Simulation summary

Q: What does r²SCAN+D3(BJ) give for monoclinic Lu2In2Se5S [Cm]?
A: The volume is 27 Å³/atom.

Task: estimate the SOGGA result for cubic Sc2ZnGa [Fm-3m].
Answer: volume 18 Å³/atom

Q: What does mBEEF give for orthorhombic Cs2HgClBr3 [Immm]?
A: The volume is 40 Å³/atom.

Task: estimate the DFT (PBEsol) result for cubic FrCsPb2F6 [Fm-3m] ((111)-plane biaxial strain: -0.8%).
Answer: volume 22 Å³/atom

Task: estimate the r²SCAN+D3(BJ) result for 2H-tungsten(IV) sulfide ((0001)-plane biaxial strain: +0.75%).
Answer: volume 18 Å³/atom
Measurements on unstrained WS2 (P63/mmc) find a volume of 17.68 Å³/atom (diffraction).

Task: estimate the r2SCAN meta-GGA result for tetragonal GaNbO4 (gallium orthoniobate) [I-4] (-1% [110] uniaxial strain).
Answer: volume 25 Å³/atom
When unstrained GaNbO4 (C2) is measured, the volume is 12.59 Å³/atom (diffraction).

Q: What does PET-OMat-S (machine-learned potential) give for rhombohedral NaAg2AlCl6 [R3]?
A: The volume is 23 Å³/atom.

Q: What does optB86b-vdW give for 1T-titanium(IV) telluride?
A: The volume is 26 Å³/atom.
Experimentally, TiTe2 (P-3m1) has a volume of 26.76 Å³/atom (diffraction).

Q: What does r2SCAN meta-GGA give for tetragonal MoPt4 [I4/m] ((001)-plane biaxial strain: -0.5%)?
A: The volume is 15 Å³/atom.

Task: estimate the rigid-ion Morse (force field) result for post-perovskite MgGeO3 [Cmcm] (+1% biaxial strain in the (100) plane).
Answer: volume 10 Å³/atom
Measurements on unstrained MgGeO3 (C2/c) find a volume of 10.88 Å³/atom (293 K, diffraction).

Q: What does HSE06 hybrid DFT give for Mg2Pd3Sb [P-3m1] (-2.4% biaxial strain in the (0001) plane)?
A: The volume is 16 Å³/atom.

Q: What does MS0 give for monoclinic Ga2Al [C2/m]?
A: The volume is 17 Å³/atom.